DFT results

According to HSE06@PBE, SiO$_2$ (silica) (space group P6$_2$22) (-3% biaxial strain in the (0001) plane) has a calculated band gap of 7.42 eV. In experiments on unstrained SiO2 (quartz, P3121), the band gap is 9.0 eV (approximate). According to GW (G0W0 from PBE), Pb2SSe (space group P4/nmm) has a calculated band gap of 0.60 eV. Measurements on PbS0.5Se0.5 (alloy, Fm-3m) find a band gap of 0.33 eV (300 K). According to revPBE, Au1 Zn2 (space group I4/mmm) (+1.5% uniaxial strain along [110]) has a calculated band gap of 0.00 eV. At the HSE06@PBE level, CdI2-type MgI2 (space group P-3m1) (+2.4% biaxial strain in the (0001) plane, other dimensions held) shows a calculated band gap of 4.32 eV. According to HSE06, hexagonal sodium bismuthide (space group P6$_3$/mmc) has a calculated band gap of 0.26 eV. In experiments on Na3Bi (monolayer (single triple layer), (001) oriented, P63/mmc), the band gap is 0.44 eV (monolayer, film, 5 K, scanning tunnelling spectroscopy). At the LDA (VWN)+SOC level, ZrSe$_2$ (zirconium diselenide) (space group P-3m1) shows a calculated band gap of 0.00 eV. In the lab, it shows a band gap of 1.2 eV (1T). According to PBE, Pd1 Pt1 (space group P4/mmm) (on the lattice of PtAu) has a calculated band gap of 0.00 eV. At the PBE level, Al1 Ga2 N3 (space group P3m1) shows a calculated band gap of 2.53 eV. In experiments on Al1 Ga2 N3 (alloy, P63mc), the band gap is 4.09 eV (film, photoluminescence peak). According to PBEsol, Mo1 N8 W1 Zn6 (space group Pm) (+1.5% biaxial strain in the (010) plane) has a calculated band gap of 2.22 eV. According to HSE06@PBE, Mo1 Se4 W1 (space group P-6m2) (-2.4% biaxial strain in the (0001) plane) (remark: doubtful: the step to a band edge, which was taken from another method's bands, may not hold here) has a calculated band gap of 1.40 eV. In experiments on Mo0.5W0.5Se2 (monolayer, P63/mmc), the optical gap is 1.63 eV (monolayer, 12 K, photoluminescence). At the GW (G0W0 from PBE) level, Ag1 S1 Sc1 Te1 (space group Pmm2) shows a calculated band gap of 0.88 eV. According to PBE, Cd1 Cu1 S1 Se1 (space group Pmm2) has a calculated band gap of 0.00 eV. At the PBEsol level, LiNbO3-type MgTiO3 (space group R3c) shows a calculated band gap of 3.47 eV. Experimentally, MgTiO3 (R-3) has a band gap of 3.7 eV (298 K). At the LDA (VWN) level, wurtzite cadmium selenide (+2.4% biaxial strain in the (0001) plane) shows a calculated band gap of 0.16 eV. Measurements on unstrained CdSe (hexagonal, P63mc) find a band gap of 1.7 eV. According to HSE06@PBE, a 2D form of Ga2 Se1 Te1 has a calculated band gap of 1.88 eV. According to HSE06, Cu3TaTe4 (space group P-43m) has a calculated band gap of 1.76 eV.